Computed values

crystal  space group  system  expt.  functional  remark  result
niobium tungsten sulfide NbWS4  P-6m2, #187  -  -  rVV10  -  volume 19.3 Å³ per atom
YBaCuFeO5  P4mm, #99  +3% uniaxial strain along [001]  -  revPBE  -  magnetic moment 0.49 μB per atom
tantalum molybdenum nitride Ta2MoN3  P-6, #174  -  -  DFT (PBE)  -  volume 11.4 Å³ per atom
scandium yttrium aluminum arsenide ScYAl2As4  I4/mmm, #139  -  -  DFT-LDA  -  density of states within about 0.2 eV of the Fermi level 0.274 states/eV per atom
HfSnS2Te2  -  two-dimensional (2D) nanosheet, -3% uniaxial strain in its plane, at right angles to a shortest lattice vector  -  DFT (PBEsol)  doubtful  work function 5.29 eV
ordered Ga0.5Al0.5N  P3m1, #156  -1% biaxial strain in the (0001) plane  -  PBEsol+D3(BJ)  doubtful: it includes the strain energy of another functional's geometry  energy relative to the unstrained cell 10.51 meV/atom
WSSe  -  two-dimensional (2D) nanosheet, +3% uniaxial strain in its plane, at right angles to a shortest lattice vector  -  DFT-LDA  -  electron effective mass 0.35 electron masses
TaNbI8  P422  -  -  DFT (PBEsol)  -  formation energy -0.63 eV per atom
gallium monosulfide (GaS)  -  two-dimensional (2D) nanosheet, on the lattice of GaSe  -  DFT (PBE)  -  ionization energy 6.03 eV
WSbI  P-6m2, #187  -  -  DFT (r2SCAN)  -  density of states within about 0.2 eV of the Fermi level 0.887 states/eV per atom
antimony(III) selenide (Sb2Se3)  -  two-dimensional (2D) nanosheet  -  DFT (r2SCAN)  doubtful  hole mass (harmonic mean over directions) 0.572 m_e
rocksalt germanium(II) selenide  -  -  GeSe (Pnma): smallest direct gap = 1.15 eV (single crystal, room-temperature absorption)  GW (G0W0 from PBE)  doubtful: the gap is so narrow that the bands may be crossed or inverted  calculated smallest direct gap 0.114 eV
ordered Sn0.5Si0.5O2  Cmmm, #65  +1.2% biaxial strain in the (010) plane  -  rigid-ion Morse (force field)  without LO-TO splitting  highest zone-center phonon 918 cm⁻¹
tungsten vanadium nitride W4VN5  I4/m, #87  at 1.5 GPa  -  DFT (PBE)  doubtful  magnetic moment 0.22 μB per atom
Y2ZnO4  R3m  -  -  DFT (PBE)  -  formation energy -2.85 eV per atom
Li-Ag-In compound Li2AgIn  F-43m, #216  -  volume = 17.74 Å³/atom (diffraction)  vdW-DF-cx  -  volume 17.4 Å³ per atom